Calculations on zinc-blende ScN (F-43m) with PBE0 yield an average volume per atom of 14.5 Å^3/atom. Experimentally, ScN (Fm-3m) has a volume of 11.39 Å³/atom (diffraction). With r2SCAN+SOC, we obtain for intermetallic Zr3Sn (#194) an average volume per atom of 22.3 Å^3/atom. Experiment gives Zr3Sn (Pm-3n) a volume of 22.31 Å³/atom (diffraction). Calculations on CuAsTe (#164) with LDA yield an average volume per atom of 24.3 Å^3/atom. With HSE12s, we obtain for Pd5Sn (C2/m) (+3% biaxial strain in the (010) plane) an average volume per atom of 15.7 Å^3/atom. Calculations on PN (phosphorus mononitride) (#12) with r2SCAN+D3(BJ) yield an average volume per atom of 19.7 Å^3/atom. With SCAN+rVV10, we obtain for intermetallic LiZnSn (#216) an average volume per atom of 18.6 Å^3/atom. With optB88-vdW, we obtain for intermetallic NbRu3 (#25) an average volume per atom of 14.8 Å^3/atom. Calculations on Sc6Bi2SbS3 (#12) with PBEsol yield an average volume per atom of 20.9 Å^3/atom. With r2SCAN, we obtain for intermetallic Au2CuSn (#160) an average volume per atom of 18.9 Å^3/atom. With HSE03, we obtain for intermetallic MgTiGa2 (#123) an average volume per atom of 16.3 Å^3/atom. Calculations on intermetallic WIr (#123) with LDA yield an average volume per atom of 14.5 Å^3/atom. As measured, WIr (Pmma) has a volume of 14.78 Å³/atom (diffraction). Calculations on intermetallic PtCd5 (#65) with mBEEF yield an average volume per atom of 19.3 Å^3/atom. Calculations on CSi7 (#6) with r2SCAN yield an average volume per atom of 17.3 Å^3/atom. Calculations on thallium lead bromide (TlPbBr3) (#161) with r2SCAN+rVV10 yield an average volume per atom of 37.3 Å^3/atom. With PBEsol, we obtain for intermetallic RuCuAl2 (#65) an average volume per atom of 13.0 Å^3/atom. With PBEsol, we obtain for LiBeP (P4/nmm) (+0.75% uniaxial strain along [001]) an average volume per atom of 12.8 Å^3/atom. Measurements on unstrained LiBeP (P4/nmm) find a volume of 13.15 Å³/atom (diffraction). Calculations on SrMgPdSnGe (#20) with PBEsol yield an average volume per atom of 22.4 Å^3/atom. With SOGGA, we obtain for intermetallic ZrRhPdAu (#47) an average volume per atom of 15.8 Å^3/atom. Calculations on potassium rhodium selenide (KRhSe2) (#166) with vdW-DF3-opt2 yield an average volume per atom of 22.6 Å^3/atom. Calculations on Ga3B2P3Sb2 (#160) ((0001)-plane biaxial strain: -0.5%) with HSE06 yield an average volume per atom of 19.4 Å^3/atom. Calculations on magnesium zinc cadmium oxide (Mg2ZnCd2O5) (#44) with PBEsol yield an average volume per atom of 13.4 Å^3/atom. Calculations on Cd2ZnTe3 (P3m1) (+1% biaxial strain in the (0001) plane) with r2SCAN yield an average volume per atom of 33.4 Å^3/atom. With HSE06, we obtain for Cu2AlInW4O16 (#5) an average volume per atom of 11.3 Å^3/atom. With PBEsol, we obtain for MgNdPtGe2 (I-4m2) an average volume per atom of 19.0 Å^3/atom. Calculations on Cd2Be3S3Se2 (#160) with r2SCAN yield an average volume per atom of 19.6 Å^3/atom. With r2SCAN, we obtain for tantalum vanadium germanide (TaVGe) (#129) an average volume per atom of 15.2 Å^3/atom. With PET-MAD-S 1.6 (machine-learned potential), we obtain for AlBN2 (P-4m2) an average volume per atom of 8.0 Å^3/atom. Calculations on ordered PtS1.5Te0.5 (#156) ((0001)-plane biaxial strain: +3%) with HSE06+D3(BJ) yield an average volume per atom of 18.4 Å^3/atom. Calculations on SnSe (P3m1) (+2.4% biaxial strain in the (0001) plane) with rVV10 (remark: doubtful: it relaxed to a cell whose proportions differ from the given one's by over 8%) yield an average volume per atom of 32.0 Å^3/atom. Measurements on unstrained SnSe (Fm-3m) find a volume of 27.27 Å³/atom (diffraction). With PET-OMat-S (machine-learned potential), we obtain for rock-salt InAs (Fm-3m) (-2% biaxial strain in the (001) plane) an average volume per atom of 23.1 Å^3/atom. As measured, unstrained InAs (F-43m) has a volume of 27.79 Å³/atom (diffraction). Calculations on CaCu2SiP (I4mm) with PBEsol yield an average volume per atom of 15.3 Å^3/atom. Calculations on In5As3Sb2 (R3m) with PBEsol yield an average volume per atom of 30.7 Å^3/atom.